Q: What does PET-OMat (a learned potential that was trained on PBE), at its own relaxed structure and not DFT's give for potassium tetraborate [P-1, #2]?
A: The volume is 12.5 Å³ per atom.
As measured, it has a volume of 11.92 Å³/atom (diffraction).

Q: What does PBE0 give for CdCl2-type CoCl2 [R-3m]?
A: The formation energy from the elements is -1.28 eV atom⁻¹.
As measured, it has a formation enthalpy of -312.5 kJ/mol (hexagonal, 298 K).

Task: estimate the SCAN result for antifluorite Li2Te [Fm-3m].
Answer: formation energy from the elements -1.16 eV atom⁻¹
In experiments on Li2Te (Fm-3m), the formation enthalpy is -355.64 kJ/mol, or -1.2287 eV/atom (298.15 K).

Q: What does vdW-DF3-opt2 give for cubic perovskite potassium manganese fluoride [Pm-3m, #221]?
A: The volume is 14.6 Å³ per atom.
When it is measured, the volume is 14.65 Å³/atom (293 K, diffraction).

Task: estimate the DD-r2SCANH with spin-orbit coupling result for stibnite Sb2S3 [Pnma] (on the r2SCAN+rVV10 structure).
Answer: calculated E<sub>g</sub> (direct) 1.90 eV
When it is measured, the smallest direct gap is 1.72 eV (single crystal, direct, optical absorption).

Task: estimate the r2SCANh result for intermetallic Ni<sub>2</sub>VGa [Fm-3m, #225].
Answer: lattice parameter a 5.742 Å
When Ni2VGa (Fm-3m) is measured, a = 5.806 Å (diffraction).

Task: estimate the hybrid DFT (HSE06) result for defect stannite In<sub>2</sub>HgTe<sub>4</sub>.
Answer: lattice parameter a 6.253 Å and lattice parameter c 12.837 Å
Measurements on it find a = 6.186, c = 12.37 Å (defect stannite).

Q: What does optB86b-vdW give for C40 CrSi2 [P6222]?
A: The calculated E<sub>g</sub> (direct) is 0.53 eV.
In the lab, CrSi2 (P6222) shows a smallest direct gap of 0.67 eV (optical absorption).

Q: What does r2SCAN+D4 give for portlandite calcium hydroxide?
A: The volume is 10.6 Å³ per atom.
In the lab, it shows a volume of 10.96 Å³/atom (298 K, diffraction).

Task: estimate the r2SCAN+D4 result for wurtzite CdSe [P63mc] (remark: the highest polar mode's).
Answer: frequency of the q = 0 transverse optical mode 168 cm^-1
Experiment gives it a zone-centre TO phonon of 5.13 THz.

Task: estimate the PBE0 result for gadolinium orthoferrite [Pnma, #62].
Answer: static dielectric constant 27.3

Task: estimate the PBE0 result for RbPSe<sub>6</sub> [Pca2<sub>1</sub>, #29].
Answer: calculated E<sub>g</sub> (direct) 3.52 eV

Task: estimate the HSEsol result for zinc-blende AlP [F-43m].
Answer: modulus of elasticity in shear (isotropic) 50.4 GPa, tensile modulus (isotropic) 128 GPa, Poisson's ratio (polycrystalline average) 0.270, elastic tensor component C<sub>11</sub> 139 GPa, elastic tensor component C<sub>12</sub> 70.2 GPa and elastic tensor component C<sub>13</sub> 70.2 GPa

Q: What does r2SCAN+D4 give for orthorhombic ZnSiN2 [Pna21]?
A: The lattice parameter a is 5.220 Å, the lattice parameter b is 6.235 Å and the lattice parameter c is 5.008 Å.
In the lab, it shows a = 5.246, b = 6.28, c = 5.022 Å (powder XRD, on the paper's own axes).

Q: What does r2SCAN+rVV10 give for CrB-type PtZr?
A: The formation energy from the elements is -1.19 eV atom⁻¹.
Experimentally, PtZr (Cmcm) has a formation enthalpy of -190 kJ/mol.

Task: estimate the HSEsol result for cubic Laves phase Co<sub>2</sub>Nb.
Answer: volume 13.2 Å³ per atom
In the lab, it shows a volume of 12.95 Å³/atom (diffraction).

Task: estimate the SCAN result for delafossite cuprous chromite.
Answer: volume 10.8 Å³ per atom
Experiment gives it a volume of 10.91 Å³/atom (diffraction).

Q: What does r2SCAN+D3 give for naquite (iron monosilicide) (remark: the highest of several)?
A: The ν<sub>LO</sub>(Γ) is 530 cm^-1.

Task: estimate the vdW-DF2 result for stannite copper cadmium tin selenide.
Answer: formation energy from the elements -0.39 eV atom⁻¹

Q: What does vdW-DF3-opt2 give for rock-salt chromium nitride [Fm-3m, #225] (remark: in the listed cell's axes, as a mean over any domains of the calculated Pmmn structure)?
A: The elastic tensor component C<sub>11</sub> is 579 GPa, the elastic tensor component C<sub>12</sub> is 111 GPa, the elastic tensor component C<sub>13</sub> is 111 GPa, the elastic tensor component C<sub>33</sub> is 579 GPa, the elastic tensor component C<sub>44</sub> is 118 GPa and the elastic tensor component C<sub>66</sub> is 118 GPa.
In the lab, CrN (Fm-3m) shows a C11 of 540 GPa (film, X-ray diffraction strain analysis of a polycrystalline coating).

Task: estimate the SCAN result for rhombohedral B4C [R-3m].
Answer: modulus of elasticity in shear (isotropic) 192 GPa, tensile modulus (isotropic) 454 GPa, Poisson's ratio (polycrystalline average) 0.182, elastic tensor component C<sub>11</sub> 531 GPa, elastic tensor component C<sub>12</sub> 114 GPa and elastic tensor component C<sub>13</sub> 73.9 GPa
Measurements on B4C (R-3m) find a shear modulus of 185 GPa (298 K), a Young's modulus of 457 GPa (polycrystal, 295 K, ultrasonic pulse-echo overlap) and a Poisson's ratio of 0.207 (B4C type).

Q: What does PBEsol with ACBN0's U's give for LaCuOSe [P4/nmm] (on the r2SCAN structure)?
A: The calculated VBM–CBM gap is 2.22 eV.
Experiment gives it a band gap of 2.8 eV (powder, diffuse reflectance absorption edge).

Task: estimate the r2SCAN+rVV10 result for sulvanite copper niobium sulfide [P-43m, #215].
Answer: formation energy from the elements -0.69 eV atom⁻¹

Task: estimate the BLYP result for titanium monoboride [Pnma, #62].
Answer: volume 10.9 Å³ per atom
In experiments on it, the volume is 10.67 Å³/atom (diffraction).

Q: What does rVV10 give for erbium bismuth tungsten oxide (ErBiW<sub>2</sub>O<sub>9</sub>) [Pnma, #62]?
A: The volume is 14.0 Å³ per atom.
Experiment gives ErBiW2O9 (Pnma) a volume of 13.79 Å³/atom (293 K, diffraction).

Task: estimate the B3LYP result for Co2Si [Pnma].
Answer: lattice parameter a 4.939 Å, lattice parameter b 3.773 Å and lattice parameter c 7.203 Å
When Co2Si (Pnma) is measured, a = 4.918, b = 3.738, c = 7.109 Å (diffraction, on the paper's own axes).

Task: estimate the DFT (PBE) result for Gd4GaSbS9 [Aea2].
Answer: formation energy from the elements -1.56 eV atom⁻¹

Task: estimate the vdW-DF2 result for CsScSe<sub>2</sub>O<sub>6</sub> [Pnma, #62].
Answer: volume 18.4 Å³ per atom
Measurements on it find a volume of 17.12 Å³/atom (298 K, diffraction).

Task: estimate the B3LYP result for intermetallic ScCu<sub>2</sub> [I4/mmm, #139].
Answer: volume 15.7 Å³ per atom

Q: What does r2SCAN0 give for α-samarium (remark: 4f moments left out)?
A: The spin magnetic moment μ<sub>S</sub> on the samarium atom is 0.35 μB.
When Sm (R-3m) is measured, the ordered moment is 0.1 μB (rhombohedral, for Sm).

Q: What does PBE0 give for chalcopyrite AgGaSe2 [I-42d]?
A: The lattice parameter a is 6.026 Å and the lattice parameter c is 11.046 Å.
Experimentally, it has a = 5.985, c = 10.9 Å (chalcopyrite, 298 K).

Task: estimate the LAK result for cubic perovskite TlMnCl3 [Pm-3m].
Answer: spin magnetic moment μ<sub>S</sub> on the manganese atom 4.43 μB
In the lab, TlMnCl3 (phase not stated) shows an ordered moment of 4.7 μB (for Mn, 4.2 K, neutron diffraction).